Calculated properties

PBE gives a neutral vanadium-site vacancy in niobium vanadium titanium nitride Nb2VTiN4 (P-3m1) (supercell of 32 atoms) an electronic density of states near the Fermi level (within about 0.4 eV) of 0.498 states/eV per atom, a spin polarization near the Fermi level of 11.82 %, a total magnetization of the cell of 3.308 μB and a highest spin moment of any atom of 0.836 μB.
PBE+D4 gives GaAl4 (P-1) an electronic density of states near the Fermi level (within about 0.4 eV) of 0.382 states/eV per atom.
PBEsol gives ordered Hf0.5Zr0.5O2(001) (P2_1) (thickness t = 10.5 Å) an electron affinity (EA) of 1.47 eV.
PBE predicts that ordered TaAs0.5P0.5(010) (Imm2) (thickness t = 5.1 Å) has a workfunction of 4.24 eV.
PBEsol predicts that the scandium indium aluminum nitride Sc2In3AlN6 (C2/m) has a calculated direct band gap of 2.079 eV.
r2SCAN+rVV10 gives platinum (Pt) a free-carrier plasma energy averaged over all directions of 9.012 eV and a ρ0λ averaged over transport directions of 3.546 10⁻¹⁶ Ω m². As measured, Pt (Fm-3m) has a plasma energy of 5.15 eV (fcc, optical).
revTPSS predicts that a bismuth substitutional on selenium in ordered ReS1.5Se0.5 (Pm) (1 out of 4) (remark: doubtful: it includes the strain energy of another functional's geometry) has a substitutional energy of 0.61 eV.
r2SCAN predicts that the (100) surface of InGaAl2N4 (I-4) (9.0 Å film) has a surface energy σ of 2.85 J m⁻².
PBEsol predicts that a gallium substitutional on cobalt in CoNiGeSi (Pmn2_1) (12.5% Ga doping) has an electronic density of states near the Fermi level (within about 0.4 eV) of 0.330 states/eV per atom.
SevenNet-l3i5 (machine-learned potential) gives vanadium(IV) oxide (VO2) (I4_1/amd) a volume per atom of 11.5 Å³/atom. Experiment gives VO2 (P21/c) a volume of 9.79 Å³/atom (diffraction).
PBEsol predicts that a neutral Zr vacancy in ZrRu2 (P63/mmc) (36-atom cell) has a mean outward relaxation of the nearest neighbours around the defect of -0.038 angstrom and a largest displacement of a host atom of 0.273 angstrom.
PBEsol gives a titanium substitutional on vanadium in vanadium(III) oxyfluoride (VOF) (R-3m) (1 out of 8) a total magnetization of the cell of 15 μB and a highest spin moment of any atom of 1.957 μB.
PBE gives BaSrHfTiO6 (F-43m) a conduction-band effective mass of 0.67 m₀.
PBE gives the (100) surface of TaV intermetallic (Cmmm) (thickness t = 8.0 Å) an electronic density of states near the Fermi level (within about 0.2 eV) of 1.137 states/eV per atom.
r2SCAN gives cubic aluminium trifluoride a volume per atom of 11.6 Å³/atom. Experimentally, AlF3 (R-3c) has a volume of 10.92 Å³/atom (diffraction).
PBE predicts that the scandium zinc aluminum oxide ScZnAlO4 (R3m) has a harmonic mean of the directional hole effective masses of 1.720 m₀.
WC gives the barium titanium vanadium oxide Ba2TiVO6 (P4/mmm) a volume per atom of 12.3 Å³/atom.
r2SCAN predicts that a neutral oxygen-site vacancy (site 2 of 2) in ordered Sn0.5Si0.5O2 (C222_1) (24-site supercell, all Δμ = 0 relative to the elemental phases) has a formation enthalpy of 3.69 eV.
PET-OMat-S+D3(BJ) (machine-learned potential) predicts that ordered InAs0.5Sb0.5 (Pmn2_1) has a formation energy per atom of -0.09 eV per atom.
PBE gives monoclinic zinc tungsten oxide(001) (thickness t = 7.5 Å) a surface energy σ of 0.92 J m⁻².
RPBE predicts that titanium disilicide (TiSi2) (Immm) has a DOS at EF of 0.463 states/eV per atom and a Fermi-surface average of vF of 6.117 10⁵ m/s.
PET-OMat-S (machine-learned potential) predicts that RuCoAl intermetallic (Cmcm) has a volume per atom of 13.0 Å³/atom.
PBE gives a (11-20) film of Hf (about 10 Å thick, with Sc for the outermost Hf) an average distance from each atom to its closest neighbor of 3.041 angstrom, a vertical distance between the top and bottom atoms of 8.001 angstrom and a distance from a substituted site to the nearest host atom in the film of 3.022 angstrom.
LDA predicts that the (001) surface of Mo4GaS8 (F-43m) (9.7 Å film) has an electronic density of states near the Fermi level (within about 0.2 eV) of 0.461 states/eV per atom and a highest spin moment of any atom of 0.000 μB.
r2SCAN gives a neutral gallium-site vacancy (next to 4 P) in Ga3P2As (I-4m2) (supercell of 30 atoms) (remark: doubtful: the moment doesn't fit the electron count, so bands are partly filled on this k-mesh) a total magnetization of the cell of 1.189 μB and a highest spin moment of any atom of 0.082 μB.
PET-OMat-S (machine-learned potential) predicts that L10 MnGa(110) (P4/mmm) (thickness t = 7.7 Å) has a surface energy σ of 1.29 J m⁻².
SevenNet-0 (machine-learned potential) predicts that a neutral arsenic-site vacancy in Li2Fe2PAs (P4mm) (24-site supercell, all Δμ = 0 relative to the elemental phases) has a formation enthalpy of 3.18 eV.
vdW-DF-cx gives 2H-indium monoarsenide (remark: doubtful: it includes the strain energy of another functional's geometry) a formation energy per atom of -0.15 eV per atom. Experiment gives InAs (F-43m) a formation enthalpy of -58.6 kJ/mol, or -0.304 eV/atom (298 K).
PBE predicts that the (110) surface of rock-salt MnO (Fm-3m) (6.3 Å film) (remark: not the ground state) has a surface energy σ of 1.11 J m⁻².
PBEsol predicts that a neutral Al vacancy (site 2 of 3) in GaAl5As6 (Pmm2) (24-atom cell) has a mean outward relaxation of the nearest neighbours around the defect of -0.247 angstrom and a largest displacement of a host atom of 0.354 angstrom.
PBE predicts that the (001) surface of nickel telluride Ni3Te2 (P2_1/m) (thickness t = 15.2 Å) has a surface energy σ of 0.62 J m⁻².
PBEsol predicts that the (0001) surface of metallic silver (Ag) (R-3m) (thickness t = 4.7 Å) (remark: doubtful) has an electronic density of states near the Fermi level (within about 0.2 eV) of 0.299 states/eV per atom.